Calculated properties

orthorhombic B₅N₃P₂ (Imm2), substitutional silicon impurity at the boron site (next to 4 N), sublattice concentration 1/35 by DFT-HSE06 → calculated largest spacing between adjacent energy levels near the Fermi level 0.595 eV, calculated ε(lowest unoccupied) − ε(highest occupied) 0.000 eV
wolframite nickel(II) tungstate by DFT-r2SCAN → calculated largest spacing between adjacent energy levels near the Fermi level 1.481 eV, calculated ε(lowest unoccupied) − ε(highest occupied) 1.481 eV; vs expt.: band gap 2.97 eV (wolframite)
Ga2Al3P5 (I-4m2), neutral Ga-on-Al antisite (site 2 of 2), 50-atom cell by DFT-HSE06 → calculated largest spacing between adjacent energy levels near the Fermi level 2.279 eV, calculated ε(lowest unoccupied) − ε(highest occupied) 2.279 eV
hexagonal beta-CuCNS, substitutional tungsten impurity at the copper site, sublattice concentration 1/8 by DFT-HSE06 (remark: doubtful) → calculated largest spacing between adjacent energy levels near the Fermi level 0.948 eV; vs expt.: undoped CuCNS (P63mc): band gap 3.6 eV
monoclinic boron disulfide (P2₁/c), substitutional tellurium impurity at the sulfur site (site 2 of 4), 3.12% Te-doped by HISS+SOC → calculated largest spacing between adjacent energy levels near the Fermi level 3.291 eV, calculated ε(lowest unoccupied) − ε(highest occupied) 3.291 eV
orthorhombic Sc₂AlN₃ (Pmmn), substitutional gallium impurity at the scandium site (site 2 of 2), sublattice concentration 1/16 by r2SCAN+rVV10+SOC → calculated largest spacing between adjacent energy levels near the Fermi level 0.912 eV, calculated ε(lowest unoccupied) − ε(highest occupied) 0.912 eV
monoclinic ordered Cd₀.₄Hg₀.₂Zn₀.₄Te (Cm), substitutional aluminum impurity at the cadmium site (site 1 of 2), sublattice concentration 1/6 by DFT-HSE06 (remark: doubtful) → calculated largest spacing between adjacent energy levels near the Fermi level 0.873 eV
monoclinic Na₂BiSbTe₄ (P2/m) by r2SCAN+D3(BJ)-ATM+SOC → calculated largest spacing between adjacent energy levels near the Fermi level 0.702 eV, calculated ε(lowest unoccupied) − ε(highest occupied) 0.702 eV
cubic zirconium pyrovanadate (Pa3̄), substitutional iron impurity at the zirconium site, sublattice concentration 1/4 by DFT-HSE06 → calculated largest spacing between adjacent energy levels near the Fermi level 2.589 eV, net magnetic moment of the simulation cell (spin only) 4 μ_B, max. atomic spin moment m_s 3.663 μ_B; vs expt.: undoped ZrV2O7 (Pa-3): optical gap 2.05 eV (ceramic, 298 K, UV-vis absorption)
CdGa2SiO6 (P-3m1), neutral Si-on-Ga antisite, 40-atom cell by r2SCAN+D3(BJ)-ATM → calculated largest spacing between adjacent energy levels near the Fermi level 1.024 eV, calculated ε(lowest unoccupied) − ε(highest occupied) 0.000 eV
orthorhombic ordered Cd₀.₇₅Hg₀.₂₅S₀.₇₅Te₀.₂₅ (Pmm2), substitutional bismuth impurity at the sulfur site (site 2 of 3), sublattice concentration 1/12 by DFT-HSE06 (remark: doubtful) → calculated largest spacing between adjacent energy levels near the Fermi level 0.391 eV
tetragonal ordered In₀.₇₅Al₀.₂₅P (I4̄2m), neutral missing aluminum atom, 32 atoms/cell by DFT-HSE06 (remark: doubtful: the moment doesn't fit the electron count, so bands are partly filled on this k-mesh) → calculated largest spacing between adjacent energy levels near the Fermi level 1.450 eV, calculated ε(lowest unoccupied) − ε(highest occupied) 0.000 eV, net magnetic moment of the simulation cell (spin only) 0.750 μ_B, max. atomic spin moment m_s 0.083 μ_B; vs expt.: In0.75Al0.25P (alloy, P63mc): band gap 2.05 eV (nanostructure, 300 K, cathodoluminescence)
rutile stannic oxide (P4₂/mnm) by DFT-HSE06 → calculated largest spacing between adjacent energy levels near the Fermi level 2.795 eV, calculated ε(lowest unoccupied) − ε(highest occupied) 2.795 eV; vs expt.: band gap 3.6 eV (n-type)
rhombohedral LiSbS₂ (R3̄), neutral missing sulfur atom (6-fold site), 48 atoms/cell by HISS → calculated largest spacing between adjacent energy levels near the Fermi level 1.643 eV, calculated ε(lowest unoccupied) − ε(highest occupied) 1.643 eV
Al2O3 (P63/mmc), neutral Al vacancy (5-fold site), 40-atom cell by DD-PBE0 → calculated largest spacing between adjacent energy levels near the Fermi level 4.155 eV, calculated ε(lowest unoccupied) − ε(highest occupied) 0.000 eV, net magnetic moment of the simulation cell (spin only) 3 μ_B, max. atomic spin moment m_s 0.581 μ_B; vs expt.: undoped Al2O3 (α, R-3c): band gap 8.7 eV (single crystal)
alpha-V2O5 (Pmmn), Ni substituting for V, 1 in 8 by DFT-HSE06 → calculated largest spacing between adjacent energy levels near the Fermi level 2.160 eV, calculated ε(lowest unoccupied) − ε(highest occupied) 2.160 eV, net magnetic moment of the simulation cell (spin only) 1 μ_B, max. atomic spin moment m_s 0.939 μ_B; vs expt.: undoped V2O5 (orthorhombic layered (Pmmn)): optical gap 2.38 eV (optical reflectance)